PBEsol run on Mo2IrGe2 in P4/mbm finished: density of electronic states g(E) within roughly 0.2 eV on either side of the Fermi level = 0.948 states/eV per atom
r²SCAN run on Al4 Gd2 Ni1 Si2 in #139 finished: density of electronic states g(E) within roughly 0.2 eV on either side of the Fermi level = 0.345 states/eV per atom, DOS spin polarization near EF = -13.51 %, maximum local spin moment = 6.857 μB
BEEF-vdW run on PdCuPSeS in Cmc21 finished: density of electronic states g(E) within roughly 0.2 eV on either side of the Fermi level = 0.323 states/eV per atom
r²SCAN run on Au3 Cu2 La2 in #12, at 3 GPa finished: density of electronic states g(E) within roughly 0.2 eV on either side of the Fermi level = 0.557 states/eV per atom
optPBE-vdW run on Co2 Ni1 Si3 Ti3 in #8, (001) plane strained biaxially by +0.75% finished: density of electronic states g(E) within roughly 0.2 eV on either side of the Fermi level = 0.632 states/eV per atom
PBEsol run on Y2AuPd3 in P4mm, +0.5% uniaxial strain along [100] (remark: doubtful) finished: density of electronic states g(E) within roughly 0.2 eV on either side of the Fermi level = 0.436 states/eV per atom
r²SCAN run on Rb2NaFeH6 in P-3m1 finished: density of electronic states g(E) within roughly 0.2 eV on either side of the Fermi level = 0.513 states/eV per atom, DOS spin polarization near EF = -100 %, maximum local spin moment = 0.948 μB
revTPSS run on Mo1 Nb1 Te4 in #38 finished: density of electronic states g(E) within roughly 0.2 eV on either side of the Fermi level = 0.596 states/eV per atom
r²SCAN run on Pb3 Te5 Zn2 in #166, lattice fixed to that of Pb3Cd2Te5 finished: density of electronic states g(E) within roughly 0.2 eV on either side of the Fermi level = 0.034 states/eV per atom
optB86b-vdW run on S2 Se2 Sn1 Ti1 in #8 finished: density of electronic states g(E) within roughly 0.2 eV on either side of the Fermi level = 0.258 states/eV per atom
r²SCAN run on In1 Ni3 Sc4 in #166, lattice fixed to that of Sc4Pd3In finished: density of electronic states g(E) within roughly 0.2 eV on either side of the Fermi level = 0.657 states/eV per atom, G_VRH = 29.82 GPa, Hill-averaged Young's modulus = 77.73 GPa, elastic stiffness constant C11 = 105.9 GPa, elastic stiffness constant C12 = 56.71 GPa, elastic stiffness constant C13 = 39.10 GPa
rMS-RPBEl run on Cr1 Mo1 Ti2 in #123, lattice fixed to that of V2CrMo finished: density of electronic states g(E) within roughly 0.2 eV on either side of the Fermi level = 1.047 states/eV per atom, average electron speed at the Fermi level = 4.158 10⁵ m/s, DOS spin polarization near EF = -26.23 %, maximum local spin moment = 1.939 μB
r2SCAN+D3(BJ)+SOC run on FeMgSe in P-3m1 finished: density of electronic states g(E) within roughly 0.2 eV on either side of the Fermi level = 0.410 states/eV per atom, maximum local spin moment = 2.746 μB, largest orbital moment magnitude on any atom = 0.046 μB
HISS run on Mo2 W5 in #166 finished: density of electronic states g(E) within roughly 0.2 eV on either side of the Fermi level = 0.315 states/eV per atom
r²SCAN run on As1 Mn1 Rh1 in #189, ++− spin pattern finished: density of electronic states g(E) within roughly 0.2 eV on either side of the Fermi level = 0.591 states/eV per atom, DOS spin polarization near EF = -1.42 %, maximum local spin moment = 3.996 μB [experiment: As1 Mn1 Rh1 (P-62m): ordered moment 3.55 μB (for Mn, roughly, at 6 K, by neutron diffraction)]
MS-PBEl run on Ru1 Sc6 Te2 in #189, -2.25% uniaxial strain parallel to [1-100] (remark: doubtful: the cells may differ in a second way, such as a distortion that only some of them made, so their differences needn't come from the stated change) finished: density of electronic states g(E) within roughly 0.2 eV on either side of the Fermi level = 0.898 states/eV per atom